First-principles data

| Crystal | Space group | System | Method | Calculated bandgap [eV] | experiment |
|---|---|---|---|---|---|
| MgCdSi2As4 | I-4, #82 | uniaxial [110] strain of +1.2% | PBE0-1/3 | 2.88 | - |
| cadmium tin selenide Cd3SnSe4 | I-42m, #121 | - | DD-RSH-CAM | 1.80 | - |
| tin molybdenum telluride SnMoTe4 | Cm, #8 | - | rVV10 | 0.00 | - |
| titanium tantalum palladium silicide TiTaPd2Si2 | Amm2, #38 | lattice fixed to that of TiTaNi2Si2 | PBEsol | 0.00 | - |
| SnPb3F4Br4 | Cm, #8 | uniaxial [010] strain of +1.6% | HSE06 | 3.32 | - |
| mercury zinc selenide HgZnSe2 | Cm, #8 | at 4 GPa | evGW@r2SCAN | 1.10 | - |
| magnesium cadmium telluride Mg2Cd3Te5 | I-4m2, #119 | uniaxial [100] strain of +1.6% | optB88-vdW | 1.13 | Cd0.6Mg0.4Te (alloy, F-43m): band gap 2.35 eV (film, 5 K) |
| ScMnNiPt intermetallic | F-43m, #216 | lattice fixed to that of ScMnRhPt | HISS | 0.00 | - |
| W5Mo4 intermetallic | I4/mmm, #139 | -1% biaxial strain parallel to (100) | HSE06 | 0.00 | - |
| Pt4S3Se5 | P3m1, #156 | +2% biaxial strain parallel to (0001) | rev-vdW-DF2 | 0.00 | - |
| MnGa intermetallic | Pm-3m, #221 | - | HISS | 0.00 | - |
| CsHS | P21/m | - | HSE06 | 4.21 | - |
| Ga3GeCN3 | Pm, #6 | at 3 GPa | PBEsol+D3 | 2.20 | - |
| cadmium zinc oxide Cd2Zn3O5 | Cm, #8 | uniaxial [100] strain of +1.2% | HSE06 | 1.63 | Cd0.4Zn0.6O (alloy, wurtzite, P63mc): optical gap 2.95 eV (direct, electrodeposited polycrystalline film, optical transmission) |
| ZnBe4SSe4 | I-4m2, #119 | - | DD-r2SCANH | 3.89 | - |
| Sr2CoO3 | Immm | - | PBEsol | 0.00 | - |